formula  symmetry  theory  remark  heat of formation [eV per atom]  experiment
Pb7C3  Imm2  PET-OMat-S (machine-learned potential)  -  0.97  -
AlHg2AgSe3S  Cm  r²SCAN+rVV10  -  -0.50  -
MgCaC3  Pmn21  PBEsol+D3(BJ)  doubtful: it includes the strain energy of another functional's geometry  0.06  -
Ti4O  Pm-3m  PBEsol  -  -1.18  -
VNb3Se10  P1  PBEsol  -  -0.50  -
ordered In0.5Ga0.5P0.5As0.5  Pmm2  PBEsol  -  -0.25  -
α-PtTi  -  SG4  -  -0.94  -
MgB2SeS3  Cm  r²SCAN+D3(BJ)-ATM  doubtful: it includes the strain energy of another functional's geometry  -0.71  -
Ir2TaZr5  P-4m2  TM  -  -0.39  -
Al4ZnIr5  P4/mmm  PBEsol  -  -0.81  -
AgSc2Si2  P4/mbm  LDA  -  -0.75  -
ZnInAs2  P2/m  HSE06  -  0.05  -
ordered CaSe0.25Te0.75  Cmmm  r²SCAN  -  -2.00  -
ordered Ga0.25Al0.75As0.75Sb0.25  R3m  r²SCAN  -  -0.47  -
PdNb3  Pm-3n  SCAN  doubtful: it includes the strain energy of another functional's geometry  -0.21  -
ordered Cd0.2Zn0.8S0.8Se0.2  I-4m2  r²SCAN  -  -0.92  -
MgZr2Sc  I-4m2  vdW-DF  doubtful: it includes the strain energy of another functional's geometry  0.04  -
Pt4Zr3P4  I-42m  BLYP  doubtful: it includes the strain energy of another functional's geometry  -0.81  -
antimonselite (Sb2Se3)  -  r²SCAN+rVV10  -  -0.29  formation enthalpy -0.2651 eV/atom (powder, 298.15 K, direct-synthesis block calorimetry)
Al3PdRh2  P4/mmm  r²SCAN  -  -1.06  -
Cu2HOCl  P4mm  MS1  doubtful: it includes the strain energy of another functional's geometry  -0.34  -
ordered Ta0.75Nb0.25AsS  Pm  HSE06  -  -0.60  -
Cu2ScLa  Fm-3m  TPSS  -  -0.07  -
GaSc2BP4  Pm  LAK  doubtful: it includes the strain energy of another functional's geometry  -0.57  -